With HSE06, we obtain for Sc2InN3 (Immm) ([100] axis strained by -3.6%, remaining dimensions unchanged) a calculated bandgap energy of 2.11 eV.

With PBEsol, we obtain for AgVS2 (C2/m) a mean distance d_avg of the 6 nearest atoms from the V site of 2.324 angstrom.

With PET-MAD-S 1.6 (machine-learned potential), we obtain for ordered Sc0.25Ga0.25Al0.5N (Pm) (-0.8% (001) biaxial strain) a strain-induced change in total energy of 1.501 meV atom⁻¹ and a mean in-plane normal stress in the tension-positive convention of -2.600 GPa.

Calculations on NbWMo2Si8 (I-4m2) with PBE yield a crystallographic density Dx of 6.892 g/cm³, an average nearest-neighbor distance ⟨dNN⟩ of 2.640 angstrom, an a-axis length of 4.576 angstrom, a cell length c of 15.95 angstrom and a mean distance d_avg of the 10 nearest atoms from the Nb site of 2.653 angstrom.

With r2SCAN, we obtain for germanium monosulfide (R3m) (ε_biax = +1.5% in the (0001) plane, all other strains zero) (remark: doubtful: it relaxed to a cell whose proportions differ from the given one's by over 8%) a strain-induced change in total energy of 3.667 meV atom⁻¹ and a mean in-plane normal stress in the tension-positive convention of 1.897 GPa.

Calculations on Cd3HgS2Se2 (Pmm2) (-1.5% biaxial strain in the (100) plane) with PBE+D3(BJ) yield a directionally averaged hole effective mass (harmonic mean) of 0.155 m_0, a strain-induced change in total energy of 2.857 meV atom⁻¹ and a mean in-plane normal stress in the tension-positive convention of -1.107 GPa.

With PBE, we obtain for ordered Ta0.5Nb0.5C (Imm2) a crystallographic density Dx of 10.65 g/cm³, an average nearest-neighbor distance ⟨dNN⟩ of 2.274 angstrom, an a-axis length of 3.053 angstrom, a lattice parameter b of 5.752 angstrom, a cell length c of 5.290 angstrom and a mean distance d_avg of the 6 nearest atoms from the C site of 2.275 angstrom.

With Stillinger-Weber (force field), we obtain for wurtzite cadmium sulfide (+2% (0001) biaxial strain) a strain-induced change in total energy of 8.309 meV atom⁻¹ and a mean in-plane normal stress in the tension-positive convention of 2.605 GPa.

With MACE-MPA-0 (machine-learned potential), we obtain for CaPbO2 (Pmma) a volume per atom of 17.1 A^3/atom.

Calculations on RbAlSiO4 (P63) (under uniaxial strain of -1.5% in the [11-20] direction) with PBE yield an average electron effective mass of 0.46 m_0.

With PBEsol, we obtain for a two-dimensional structure of HfSnS2Se2 (biaxially strained in plane by +6%) an average nearest-neighbor distance ⟨dNN⟩ of 2.635 angstrom, an out-of-plane distance between the outermost atoms of 3.061 angstrom, a smallest first-neighbour distance of sulfur of 2.597 angstrom and a maximum distance from S to its first-shell neighbors of 2.631 angstrom.

Calculations on strontium digallide (P6/mmm) with r2SCAN yield a B0 of 48 GPa.

Calculations on W2Mo2BP (P21) (under uniaxial strain of +1% in the [100] direction) with r2SCAN yield a volume per atom of 14.1 A^3/atom.

With PBEsol, we obtain for a sheet of FeGa2S4 (remark: not the ground state) an a-axis length of 3.603 angstrom, an average nearest-neighbor distance ⟨dNN⟩ of 2.291 angstrom, an out-of-plane distance between the outermost atoms of 9.106 angstrom, a smallest first-neighbour distance of sulfur of 2.234 angstrom and a maximum distance from S to its first-shell neighbors of 2.427 angstrom.

With HSE06+D4, we obtain for ordered Mg0.125Zn0.875O (Pm) (under uniaxial strain of -1.6% in the [010] direction) a calculated bandgap energy of 2.64 eV.

In experiments on HgS (α (cinnabar), P3121), the bulk modulus is 19.4 GPa (298 K). Calculations on rock-salt mercury sulfide with PBE yield a B0 of 67 GPa.

Calculations on IrCoSi2 (Pmn21) with PBEsol yield an E_form of -0.65 eV atom⁻¹.

With r2SCAN+D3(BJ)-ATM, we obtain for calcium oxide (+1% (001) biaxial strain) a strain-induced change in total energy of 2.219 meV atom⁻¹ and a mean in-plane normal stress in the tension-positive convention of 2.534 GPa.

Calculations on VSnTe4 (P2/m) (shear strain of +1.5% between the [100] and [010] directions) with LDA yield a DOS near EF (about ±0.4 eV) of 0.807 states/eV per atom and a maximum local spin moment of 0.000 Bohr magnetons.

Calculations on calcium magnesium silicide (P4/nmm) with PBEsol (remark: without LO-TO splitting) yield a highest Γ-point phonon frequency of 314 cm⁻¹.

Calculations on Au2CuClBr2 (P3m1) with PBE yield a crystallographic density Dx of 8.270 g/cm³, an average nearest-neighbor distance ⟨dNN⟩ of 2.728 angstrom, an a-axis length of 3.830 angstrom, a cell length c of 10.32 angstrom and a mean distance d_avg of the 6 nearest atoms from the Au site of 2.895 angstrom.

Calculations on In3NAsSb (P3m1) (+0.8% (0001) biaxial strain) with PBEsol yield a lattice strain perpendicular to the (0001) planes of -0.526 %.

Calculations on CdZnGeO4 (Imma) with PBEsol (remark: doubtful) yield a directionally averaged hole effective mass (harmonic mean) of 1.409 m_0.

Experiment gives CuScO2 (R-3m) an optical gap of 3.88 eV (3-layer polytype, powder, UV-vis absorption spectra). With HSE03+SOC, we obtain for delafossite CuScO2 (R-3m) a calculated bandgap energy of 3.39 eV.

With PBEsol+D3, we obtain for In4NPAs2 (Pm) an E_form of -0.11 eV atom⁻¹.

With PBEsol, we obtain for Mn2CoNi (P2/m) a volume per atom of 10.2 A^3/atom.

Calculations on ordered GaP0.5Sb0.5 (P-4m2) with PET-OMAD-S (machine-learned potential) yield a B0 of 61 GPa.

With r2SCAN, we obtain for strontium hafnium sulfide (P4mm) an average electron effective mass of 0.27 m_0.

Calculations on Tl2Ga2SeTe3 (Pmm2) (at 4.5 GPa) with PET-OMat-S (machine-learned potential) yield a volume per atom of 26.3 A^3/atom.

Calculations on HfNbN2 (P-6m2) with PET-OMAD-S (machine-learned potential) yield a C44 of 127.3 GPa, an isotropic Poisson ratio (VRH) of 0.277, a polycrystalline longitudinal sound velocity of 6.271 km s⁻¹, a transverse acoustic velocity vT in polycrystalline form of 3.485 km s⁻¹ and a θD from elastic constants of 521.5 K.

With PBEsol, we obtain for a sheet of SnCdTe2 (on the lattice of SnGeTe2) an average nearest-neighbor distance ⟨dNN⟩ of 2.893 angstrom, an out-of-plane distance between the outermost atoms of 3.337 angstrom and a mean distance d_avg of the 3 nearest atoms from the Cd site of 3.036 angstrom.

With PBEsol, we obtain for cesium lithium chromate (F-43m) a volume per atom of 19.3 A^3/atom.